According to HSEsol, rhombohedral SrHfO$_{3}$ [R3m, rhombohedral] (under an applied pressure of 10 GPa) has a calculated min. direct gap of 5.610 eV. Measurements on SrHfO3 (Pnma) find a band gap of 6.1 eV (film, spectroscopic ellipsometry).
At the DFT-r2SCAN level, rocksalt SrS [Fm$\bar{3}$m, cubic] (+3.6% (110) biaxial strain) shows a strain energy E$_{s}$ of 21.01 meV atom⁻¹ and a mean in-plane stress (negative in compression) of 3.478 GPa.
At the DFT-r2SCAN level, trigonal Co$_{2}$NiAl$_{6}$ [P$\bar{3}$m1, trigonal] shows a density of states within about 0.2 eV of the Fermi energy of 0.554 states/eV per atom.
At the DFT (LDA) level, cubic Cs$_{2}$NaAlF$_{6}$ [Fm$\bar{3}$m, cubic] (fixed Cs$_{2}$NaFeF$_{6}$ cell) shows a ν$_{VRH}$ of 0.305, a longitudinal wave velocity of the polycrystalline aggregate of 3.889 km/s, a shear sound speed (polycrystalline) of 2.058 km/s and a Debye temperature Θ$_{D}$ from the average sound velocity of 276.2 K.